{"formula": "C10H6I6N2O2", "sg": "P-1", "xc": "SevenNet-0+D3(BJ) (machine-learned potential)", "remark": "doubtful: it relaxed to a cell whose proportions differ from the given one's by over 8%; without LO-TO splitting", "highest phonon wavenumber at q = 0 (without LO–TO splitting) [1/cm]": 3440}
{"formula": "IrOSr6", "sg": "P-31m, No. 162", "case": "under uniaxial strain of +1.6% in the [0001] direction", "xc": "HSE06", "electronic density of states near the Fermi level (within about 0.2 eV) [states/eV per atom]": 0.571, "E_strain [meV/atom]": 1.992, "uniaxial stress (tension positive) [GPa]": 0.933}
{"formula": "Ag2As2Ba", "sg": "I4/mmm, No. 139", "xc": "MS-B86bl", "cell volume per atom [Å³/atom]": 23.4, "experiment": "volume 23.02 Å³/atom (295 K, diffraction)"}
{"formula": "Al5Sb3Te3", "sg": "Pmm2, No. 25", "xc": "PBEsol", "calculated electronic band gap [eV]": 0.71}
{"formula": "CGe3Nb2Si2", "sg": "Cmm2, No. 35", "xc": "HSE06", "electronic density of states near the Fermi level (within about 0.2 eV) [states/eV per atom]": 0.318}
{"formula": "Cs3NbO4", "sg": "I-42m, No. 121", "xc": "HSE06", "bulk modulus B0 [GPa]": 27}
{"formula": "Ag5Au6", "sg": "Immm, No. 71", "xc": "r2SCAN", "ρ_calc [g/cm^3]": 14.16, "average distance from each atom to its closest neighbor [Å]": 2.824, "a [Å]": 3.943, "b-axis lattice constant [Å]": 8.480, "lattice parameter c [Å]": 12.07, "average Ag-site bond length (first coordination sphere) [Å]": 2.906}
{"formula": "digadolinium carbide", "sg": "R-3m, No. 166", "case": "under uniaxial strain of -3% in the [0001] direction", "xc": "PBEsol+U", "magnetic moment [μB/atom]": 5.15, "experiment": "unstrained Gd2C (anti-CdCl2-type layered rhombohedral, R-3m): saturation moment per atom 5.2 μB (single crystal, 2 K, vibrating sample magnetometry)"}
{"formula": "alpha-tin monoselenide", "sg": "Pnma, No. 62", "case": "under uniaxial strain of -1.5% in the [001] direction", "xc": "rev-vdW-DF2", "remark": "doubtful", "effective mass of electrons [m0]": 0.14}
{"formula": "Hf3Ru4Al", "sg": "R-3m", "xc": "PET-OMat-S (machine-learned potential)", "remark": "without LO-TO splitting", "highest phonon wavenumber at q = 0 (without LO–TO splitting) [1/cm]": 266}
{"formula": "AgCo9Cu2", "sg": "P-1, No. 2", "case": "(001) in-plane biaxial strain of -0.5%", "xc": "MACE-MPA-0 (machine-learned potential)", "cell volume per atom [Å³/atom]": 11.7}
{"formula": "CuLuO3", "sg": "R-3c, No. 167", "case": "in the unit cell of LaCuO3", "xc": "PBEsol+DMFT", "largest long-lived d-shell local moment in the paramagnetic state [Bohr magnetons]": 0.155, "largest instantaneous d-shell magnetic moment [Bohr magnetons]": 0.951, "quasiparticle mass enhancement factor m*/mb": 1.391}
{"formula": "GaMnV2", "sg": "Ama2, No. 40", "xc": "r2SCAN", "ΔEf [eV per atom]": -0.17}
{"formula": "Cd3STe2", "sg": "Imm2, No. 44", "xc": "SOGGA", "calculated minimum direct band gap [eV]": 0.538}
{"formula": "AuCNi3", "sg": "Pm-3m, No. 221", "xc": "SOGGA", "remark": "without LO-TO splitting", "highest phonon wavenumber at q = 0 (without LO–TO splitting) [1/cm]": 526}
{"formula": "barium aluminum tantalate", "sg": "Fm-3m, No. 225", "xc": "mBJ", "effective mass of electrons [m0]": 1.07}
{"formula": "Ca2Se4Si", "sg": "Cmmm, No. 65", "xc": "SevenNet-l3i5 (machine-learned potential)", "frequency of the lowest Γ-point optical mode (negative values denote imaginary frequencies) [1/cm]": -43.60}
{"formula": "L11 CuPt", "sg": "R-3m, No. 166", "xc": "LDA", "Debye temperature ΘD from the average sound velocity [K]": 341.9, "experiment": "Debye temperature 314 K (from the low-temperature heat capacity, on a sample with 50.44 at.% Pt)"}
{"formula": "C10H18Br2N4S2Sn", "sg": "P-1", "case": "at 0.5 GPa", "xc": "HSE06+D3(BJ)", "calculated minimum direct band gap [eV]": 4.572}
{"formula": "AlCoCuRu", "sg": "P4mm, No. 99", "xc": "MACE-MPA-0 (machine-learned potential)", "bulk modulus B0 [GPa]": 183}
{"formula": "O6SeY2", "sg": "I-42m, No. 121", "case": "(110) in-plane biaxial strain of -1%", "xc": "GLLB-SC", "remark": "doubtful", "hole effective mass (harmonic mean over directions) [m0]": 2.082}
{"formula": "CsHgN3O6", "sg": "R3, No. 146", "xc": "HSE06+BSE", "lowest direct exciton binding energy [eV]": 1.798}
{"formula": "tungsten triselenide", "sg": "P4/mbm, No. 127", "xc": "PBEsol", "ΔEf [eV per atom]": 0.12}
{"formula": "CuRu7", "sg": "Fm-3m, No. 225", "xc": "MACE-MPA-0 (machine-learned potential)", "cell volume per atom [Å³/atom]": 13.8}
{"formula": "Sc2S2Se", "sg": "Immm", "xc": "LDA", "calculated minimum direct band gap [eV]": 1.466}
{"formula": "Gd4PtHg2Ga", "sg": "Pmmm", "case": "-2.25% uniaxial strain along [010], other dimensions held", "xc": "r2SCAN", "magnetic moment [μB/atom]": 3.68}
{"formula": "N2Si", "sg": "Pa-3, No. 205", "case": "under uniaxial strain of +2.4% in the [001] direction", "xc": "mBEEF", "cell volume per atom [Å³/atom]": 7.4}
{"formula": "Cl4K2RbTl", "sg": "P2/m, No. 10", "xc": "r2SCAN", "effective mass of electrons [m0]": 0.69}
{"formula": "LaLuP2", "sg": "R-3m", "xc": "HSE06", "electronic density of states near the Fermi level (within about 0.2 eV) [states/eV per atom]": 0.043}
{"formula": "Au3In4", "sg": "C2/m, No. 12", "xc": "TM", "cell volume per atom [Å³/atom]": 22.4}
{"formula": "K2Li2HfS4", "sg": "C2/m", "case": "on the lattice of K2Li2HfSe4", "xc": "PBEsol", "shear modulus (VRH average) [GPa]": 14.86, "Young's modulus (Voigt–Reuss–Hill average) [GPa]": 35.80, "ν (Hill average)": 0.204, "vL (polycrystal) [km/s]": 3.575, "shear sound speed (polycrystalline) [km/s]": 2.179}
{"formula": "Cl4I2Na2Sn", "sg": "I4/mmm, No. 139", "xc": "PBEsol+D3(BJ)", "ΔEf [eV per atom]": -1.29}